Simulation summary

We ran LDA on lithium superoxide (space group Fm-3m) and found that its volume is 7 Å³/atom. In the lab, it shows a volume of 8.59 Å³/atom (diffraction).

When Mn6O (space group P-31m) (under uniaxial strain of -1.5% in the [11-20] direction) is calculated with CHGNet 0.3.0 (machine-learned potential) (remark: doubtful: it relaxed to a cell whose proportions differ from the given one's by over 8%), the volume is 10 Å³/atom.

We ran GFN1-xTB (tight binding) on Zr3Se2 (space group I4/mmm) (at 1.5 GPa) and found that its volume is 24 Å³/atom.

When Hf2Se10TiZr2 (space group R3m) is calculated with MACE-MPA-0 (machine-learned potential), the volume is 22 Å³/atom.

When CoNb6Pt (space group Pm-3) is calculated with PET-OMat-S (machine-learned potential), the volume is 17 Å³/atom.

When Al4C2SeSn (space group P-6m2) is calculated with PBEsol, the volume is 14 Å³/atom.

We ran OFR2 on BaPb2 (space group P6/mmm) and found that its volume is 38 Å³/atom.

We ran rev-vdW-DF2 on Ag2C2MgO6 (space group P-3) and found that its volume is 12 Å³/atom.

When BaCa3Cu2Ni6 (space group R3m) is calculated with r2SCAN, the volume is 16 Å³/atom.

When Ni3Ta2 (space group P4/nmm) is calculated with LDA, the volume is 13 Å³/atom.

We ran PET-OMAD-S (machine-learned potential) on Ir7Si6Y4 (space group Im-3m) and found that its volume is 16 Å³/atom.

When Heusler AlCo2Ta is calculated with MACE-MPA-0 (machine-learned potential), the volume is 13 Å³/atom.

We ran PET-OMat-S+D3(BJ) (machine-learned potential) on C6H2Cl2O4 (space group P21/c) (under 3 GPa) and found that its volume is 11 Å³/atom. Measurements on C6H2Cl2O4 (P21/c) at ambient pressure find a volume of 12.31 Å³/atom (100 K, diffraction).

We ran HSE06+D3 on C18H4F4N4S4 (space group P-1) (under 3 GPa) and found that its volume is 11 Å³/atom. In the lab, C18H4F4N4S4 (P-1) at ambient pressure shows a volume of 12.15 Å³/atom (93 K, diffraction).

When BiS4Tl2Y (space group P-1) is calculated with PBEsol, the volume is 25 Å³/atom.

We ran PBEsol on Ba2BiTaO6 (space group C2/m) and found that its volume is 16 Å³/atom.

We ran PET-OMat-S (machine-learned potential) on CoFe8Pt3 (space group P2/m) and found that its volume is 13 Å³/atom.

We ran vdW-DF-cx on SSn3 (space group Pmm2) (+2% isotropic strain within the (001) plane) and found that its volume is 27 Å³/atom.

When ordered Mg1.75Cd0.25Si (space group P-43m) is calculated with r2SCAN, the volume is 21 Å³/atom.

When Mo3PtS7Te (space group Pm) (under uniaxial strain of -2.4% in the [100] direction) is calculated with r2SCAN+D3(BJ), the volume is 20 Å³/atom.

When γ-cuprous iodide (space group F-43m) is calculated with r2SCAN, the volume is 27 Å³/atom. Measurements on it find a volume of 27.74 Å³/atom (diffraction).

When WMoSe4 (space group P-6m2) (P-6m2 order with 50% unlike pairs) is calculated with GFN1-xTB (tight binding) (remark: doubtful: it relaxed to a cell whose proportions differ from the given one's by over 8%), the volume is 19 Å³/atom.

We ran PBEsol on O8SiY4 (space group C2/m) (under 6 GPa) and found that its volume is 13 Å³/atom.

When TiMoGe (space group Pnma) (at 7.5 GPa) is calculated with r2SCAN, the volume is 15 Å³/atom.

We ran r2SCAN+D3(BJ) on Ga7InSe5Te3 (space group P3m1) (-1.5% isotropic strain within the (0001) plane) and found that its volume is 27 Å³/atom.

When CoNi (space group R-3m) (at 9 GPa) is calculated with r2SCAN-L, the volume is 10 Å³/atom.

We ran PBEsol on CoIn2O6Si (space group R3) and found that its volume is 10 Å³/atom.

When strontium peroxide (space group Pnma) (-1.6% isotropic strain within the (001) plane) is calculated with PET-OMat-S (machine-learned potential), the volume is 18 Å³/atom. In experiments on unstrained SrO2 (I4/mmm), the volume is 13.76 Å³/atom (diffraction).

When Al5PtTi4 (space group P4/m) is calculated with PET-OMat-S (machine-learned potential), the volume is 16 Å³/atom.

We ran MACE-MPA-0 (machine-learned potential) on Nb3Ni4 (space group I4/mmm) and found that its volume is 14 Å³/atom.

We ran r2SCAN+D3(BJ) on Ga8Te5Se3 (space group Pm) (Pm order with 53% unlike pairs) and found that its volume is 28 Å³/atom.

When As4B3Ga3Sb2 (space group P3m1) is calculated with GAM, the volume is 21 Å³/atom.